DFT results

r²SCAN+rVV10 predicts that a tetragonal BaInSbF(201) slab in No. 129 has a work function of 3.3 eV.
r²SCAN+rVV10 gives CsInGe2Br6 in R3 a density of 4.23 g/cm³, an energy relative to the most stable decomposition products of 100 meV/atom and an E_coh of 2.95 eV per atom.
HSE06 hybrid DFT gives monoclinic CuGaTeSe in No. 9 a computed band-gap energy of 1.4 eV. Experimentally, CuGaTeSe (I-42d) has a band gap of 1.5 eV (film, optical transmittance and reflectance).
r²SCAN+rVV10 predicts that an orthorhombic Cs3SbTe4(230) slab in No. 62 has a surface energy γ of 0.3 J/m².